{"compound": "Zn6Te5S", "space_group": "P31m", "method": "r2SCAN", "lattice parameter a [Å]": 7.323, "length of lattice vector c [Å]": 6.954, "crystal density [g/cm^3]": 5.463, "average nearest-neighbor distance ⟨d_NN⟩ [Å]": 2.518}
{"compound": "brookite TiO2", "method": "PBE", "directionally averaged hole effective mass (harmonic mean) [m₀]": 1.508, "experiment": "TiO2 (anatase, I41/amd): hole mass = 0.8 m_e"}
{"compound": "L12 MnNi3", "space_group": "Pm-3m", "method": "WC", "mean density of states in a window of roughly ±0.2 eV centred on E_F [states/eV per atom]": 1.139, "spin polarisation of the electronic states near the Fermi level [%]": 12.99, "maximum local spin moment [Bohr magnetons]": 2.957, "experiment": "ordered moment = 3.2 μB (for Mn, ordered alloy)"}
{"compound": "Ba6SrV10", "space_group": "R-3m", "method": "PBE", "formation energy from the elements [eV atom⁻¹]": 0.74}
{"compound": "ordered W0.5Mo0.5S2", "space_group": "P-6m2", "system": "uniaxially strained by -2% along [1-100]", "method": "PBE+D3(BJ)", "lattice parameter a [Å]": 3.107, "length of lattice vector c [Å]": 12.13, "crystal density [g/cm^3]": 6.598, "average nearest-neighbor distance ⟨d_NN⟩ [Å]": 2.388, "shortest W nearest-neighbour distance [Å]": 2.392, "d_max from W to its first coordination shell [Å]": 2.407}
{"compound": "GeBi3SbS7", "space_group": "P3m1", "method": "PBE", "electron band mass [m₀]": 0.23}
{"compound": "Zr2P2ClBr", "system": "nanosheet", "method": "PET-MAD-S 1.6 (machine-learned potential)", "remark": "without LO-TO splitting", "ω_max(Γ) [cm^-1]": 372}
{"compound": "B3P2N", "space_group": "Cmc21", "method": "HSE06@PBE", "calculated minimum direct energy gap [eV]": 2.695}
{"compound": "GaB3SbAs3", "space_group": "R3m", "method": "HSE03", "remark": "doubtful: the step to a band edge, which was taken from another method's bands, may not hold here", "calculated band-gap energy [eV]": 0.25}
{"compound": "θ-TaN", "space_group": "P-6m2", "system": "-1.5% biaxial strain in the (0001) plane", "method": "PBE", "cell volume per atom [Å³/atom]": 10.7, "experiment": "unstrained TaN (P-6m2): volume = 10.78 Å³/atom (diffraction)"}
{"compound": "Al3B5P8", "space_group": "P3m1", "method": "PBE+D3", "mean density of states in a window of roughly ±0.4 eV centred on E_F [states/eV per atom]": 0.282}
{"compound": "SrHfCl2", "space_group": "P-3m1", "method": "PBEsol", "crystal density [g/cm^3]": 6.823, "average nearest-neighbor distance ⟨d_NN⟩ [Å]": 2.785, "lattice parameter a [Å]": 3.333, "length of lattice vector c [Å]": 8.525, "mean distance d_avg of the 3 nearest atoms from the Cl site [Å]": 2.694}
{"compound": "CoCu", "space_group": "Pmmn", "method": "PBE", "net magnetic moment μ [μ_B/atom]": 0.76}
{"compound": "VMoCSi", "space_group": "P3m1", "method": "PBEsol", "mean density of states in a window of roughly ±0.2 eV centred on E_F [states/eV per atom]": 0.751, "average Fermi velocity [10⁵ m/s]": 2.491, "polarization-averaged intraband plasma energy [eV]": 3.697, "in-plane Drude plasma frequency [eV]": 3.787, "c-axis Drude plasma frequency [eV]": 3.511, "orientation-averaged ρλ product [10⁻¹⁶ Ω m²]": 11.55}
{"compound": "cubic perovskite PbGeO3", "method": "MACE-MPA-0 (machine-learned potential)", "cell volume per atom [Å³/atom]": 12.0, "experiment": "PbGeO3 (R-3): volume = 17.08 Å³/atom (293 K, diffraction)"}
{"compound": "CuAu-ordered AlInAs2", "space_group": "P-4m2", "method": "GLLB-SC", "electron band mass [m₀]": 0.09}
{"compound": "Zr3Al3C5", "space_group": "P63/mmc", "system": "at p = 6 GPa", "method": "LDA", "mean density of states in a window of roughly ±0.4 eV centred on E_F [states/eV per atom]": 0.094}
{"compound": "InAuNiSn", "space_group": "P3m1", "method": "PBE", "formation energy from the elements [eV atom⁻¹]": -0.21}
{"compound": "RbVCl3", "space_group": "P63/mmc", "method": "LDA (VWN)", "calculated band-gap energy [eV]": 0.00}
{"compound": "Be2InN2Cl", "space_group": "P-6m2", "method": "PBE", "crystal density [g/cm^3]": 4.782, "average nearest-neighbor distance ⟨d_NN⟩ [Å]": 1.978, "lattice parameter a [Å]": 3.062, "length of lattice vector c [Å]": 8.397, "mean distance d_avg of the 6 nearest atoms from the In site [Å]": 2.362}
{"compound": "Al2TaNbO8", "space_group": "Cm", "system": "biaxially strained by +2.4% in the (001) plane", "method": "PBEsol", "electron band mass [m₀]": 1.61}
{"compound": "hexagonal delafossite YCuO2", "system": "at p = 6 GPa", "method": "GW (G0W0 from PBE)", "calculated minimum direct energy gap [eV]": 3.747}
{"compound": "TiAsCl", "space_group": "P3m1", "system": "biaxially strained by +3% in the (0001) plane", "method": "PBE+D3(BJ)", "lattice parameter a [Å]": 3.561, "length of lattice vector c [Å]": 5.816, "crystal density [g/cm^3]": 4.115, "average nearest-neighbor distance ⟨d_NN⟩ [Å]": 2.521, "shortest Cl nearest-neighbour distance [Å]": 2.586, "d_max from Cl to its first coordination shell [Å]": 2.586}
{"compound": "ordered Si0.5Ge0.25Sn0.25", "space_group": "Pmm2", "system": "uniaxially strained by +2% along [001]", "method": "PBEsol", "cell volume per atom [Å³/atom]": 24.1}